Computed values

* ScAgO2 (P63/mmc), at 8 GPa: GW (G0W0 from r2SCAN) theoretical electronic band gap 3.74 eV; vs lab value: ScAgO2 (R-3m) at ambient pressure: optical gap = 3.8 eV (powder, diffuse reflectance)
* tetragonal TiRuCu (I4mm): PET-MAD-S 1.6 (machine-learned potential) volume per atom 13.7 Å³ per atom
* YScO3 (Imma), at 5 GPa: r²SCAN lowest optical phonon frequency at Γ (imaginary shown as negative) -108.2 1/cm, mean high-frequency relative permittivity 4.359, isotropically averaged refractive index n(λ → ∞) 2.088
* orthorhombic Rh2Ni2Mg3In (Fmmm), +3% biaxial strain in the (100) plane, other dimensions held: HSE03 theoretical electronic band gap 0.00 eV
* monoclinic Lu2Ge2O7 (C2/m): HSE06 theoretical Eg (direct) 5.742 eV, shear modulus (VRH average) 57.19 GPa, Young's modulus (Voigt–Reuss–Hill average) 151.3 GPa, νH 0.323, polycrystalline longitudinal sound velocity 5.704 km s⁻¹, transverse sound velocity vt of the polycrystalline aggregate 2.920 km s⁻¹
* hexagonal Ba2PdAuP2 (P-6m2): LDA (remark: doubtful: the average over energy may be far from the value at the Fermi level itself, and can even change the other way) near-Fermi-level density of states (DOS, window half-width ≈ 0.2 eV) 0.225 states/eV per atom
* trigonal LaTiPt2Ge2 (P-3m1): PBEsol (remark: doubtful) intrinsic resistivity at 300 K 53.5 μΩ-cm
* rhombohedral LuInTe2 (R3m): PBEsol E_f -0.86 eV atom⁻¹